SrBi2Ta2O9 (Cmc21): calculated and measured properties

Electronic dielectric constant: calculated: r2SCAN+rVV10 shifted to the HSE06 gap 4.28; DFT-HSE06 4.24; r2SCAN and r2SCAN+rVV10 4.52; r2SCAN+rVV10 and r2SCAN 4.52 | expt.: 5.3
Volume: calculated: r2SCAN+rVV10 16.33 Å³/atom | expt.: 14.20 Å³/atom (diffraction)
Band gap: calculated: DFT-HSE06 3.58 eV; r2SCAN+rVV10 2.67 eV | expt.: 3.94 eV (photoconductivity)